Task: estimate the MACE-MPA-0 (machine-learned potential) result for Bi-site Sb (Sb_Bi) in cubic PdBi₂ (space group Fm3̄m) (1 in 16).
Answer: substitution energy 0.00 eV

Q: What does DSH give for rhombohedral InCsF₃ (space group R3̄)?
A: The calculated maximum gap around the Fermi energy is 5.562 eV and the calculated electronic gap between occupied and empty levels is 5.562 eV.

Task: estimate the DFT (r2SCAN) result for the orthorhombic AgIrMoW (010) surface (space group Pmm2) (11.2 Å film).
Answer: average DOS within approximately ±0.2 eV of the Fermi level 0.825 states/eV per atom

Q: What does DFT (PBEsol) give for the tetragonal NiTi₂ (101) surface (space group I4/mmm) (14.2 Å film)?
A: The electron work function is 3.21 eV.

Task: estimate the DFT-LDA result for vanadium-site Fe (Fe_V) (site 1 of 2) in orthorhombic V₂WTaS₈ (space group Pmm2) (1 in 4) (remark: doubtful: it includes the strain energy of another functional's geometry).
Answer: substitution energy 0.79 eV

Q: What does PBEsol+DMFT give for a neutral O vacancy (site 1 of 3) in Sr2LaMn2O7 (space group I4/mmm) (48-atom cell)?
A: The maximum PM-phase persistent d-shell moment is 3.907 Bohr magnetons and the largest unscreened (instantaneous) d-shell local moment is 4.021 Bohr magnetons.

As measured, undoped SrTa2O6 (Pnma) has a band gap of 4.4 eV (powder, diffuse-reflection absorption spectroscopy).
Task: estimate the hybrid DFT (HSE06) result for Ba substituting for Sr in SrTa2O6 (space group Pnma) (1 in 4).
Answer: calculated maximum gap around the Fermi energy 4.696 eV and calculated electronic gap between occupied and empty levels 4.696 eV

Task: estimate the r²SCAN+SOC result for neutral Ga on the Zr site (Ga_Zr) (11-fold site) in orthorhombic Ga₂Zr₅Sb (space group Fmmm) (32-atom cell, from the pure elements) (remark: doubtful: it includes the strain energy of another functional's geometry).
Answer: defect formation energy 1.12 eV

Q: What does DFT-LDA give for the monoclinic Ga₆P₅Sb (010) surface (space group Cm) (5.9 Å film) (remark: doubtful: it includes the strain energy of another functional's geometry)?
A: The γ_surf is 1.03 J/m2.

Task: estimate the DFT (r2SCAN) result for the orthorhombic NbTi₅ (010) surface (space group Amm2) (9.8 Å film).
Answer: electron work function 3.34 eV

Q: What does HSE03 give for a sheet of monoclinic chlorothiodithiazyl chloride (N₂S₃Cl₂) (space group P2₁) (3 layers) (remark: doubtful)?
A: The orientationally averaged effective hole mass (harmonic average) is 2.009 m_e.

Task: estimate the BEEF-vdW result for the monoclinic Al₂GaCa₂ (010) surface (space group C2/m) (8.9 Å film).
Answer: average DOS within approximately ±0.2 eV of the Fermi level 0.631 states/eV per atom

Q: What does r²SCAN+SOC give for neutral interstitial Pd (Pdᵢ) in orthorhombic GaPd₂La₅ (space group Fmmm) (32-atom cell)?
A: The average DOS within approximately ±0.4 eV of the Fermi level is 0.957 states/eV per atom.

Task: estimate the MGGAC result for trigonal AgPt₂ (space group P3).
Answer: average DOS within approximately ±0.4 eV of the Fermi level 0.717 states/eV per atom

Task: estimate the rev-vdW-DF2 result for Mo-site In (In_Mo) in tetragonal MoTaN (space group P4/nmm) (1 in 8) (remark: doubtful: it includes the strain energy of another functional's geometry).
Answer: substitution energy 2.77 eV

Task: estimate the N12-SX result for the monoclinic Al₃InP₂As₂ (010) surface (space group Cm) (8.0 Å film).
Answer: electron affinity χ 3.86 eV

Task: estimate the MACE-MPA-0 (machine-learned potential) result for Pd2Au3In (space group Fddd).
Answer: K0 126 GPa

Task: estimate the r²SCAN+rVV10 result for orthorhombic ReVMo₂Te₈ (space group Imm2).
Answer: lattice parameter along the a axis 3.529 Å, unit cell dimension b 28.22 Å and c-axis lattice parameter 6.127 Å

Q: What does PET-OMat-S (machine-learned potential) give for monoclinic Al₄InP₂As₃ (space group Cm)?
A: The G_Hill is 38.77 GPa, the polycrystalline Young's modulus (Hill) is 97.83 GPa, the Hill-averaged Poisson ratio is 0.262, the calculated Vickers hardness (empirical relation) is 5.855 GPa, the vL (polycrystal) is 5.769 km/s and the aggregate shear-wave velocity VS is 3.278 km/s.

Q: What does DFT (r2SCAN) give for tetragonal SnAg₄ (space group I4/m)?
A: The volume per atom is 18.5 Å³/atom.

Q: What does DFT-LDA give for tetragonal Hf₂SiGeO₈ (space group I4̄m2)?
A: The volume per atom is 11.0 Å³/atom.

Q: What does hybrid DFT (HSE06) give for the cubic PdRhY₂ (110) surface (space group Fm3̄m) (9.7 Å film)?
A: The average DOS within approximately ±0.2 eV of the Fermi level is 0.486 states/eV per atom.

Q: What does DFT (PBEsol) give for monoclinic SnZnCs₂Te₃Se (space group Cm)?
A: The formation enthalpy is -0.67 eV per atom.

Q: What does DFT (r2SCAN) give for tetragonal HfNi₂Ge₂ (space group P4/nmm)?
A: The lattice parameter along the a axis is 3.765 Å, the c-axis lattice parameter is 10.19 Å, the density is 10.15 g/cm3, the average nearest-neighbour interatomic distance is 2.411 Å and the minimum interatomic distance is 2.261 Å.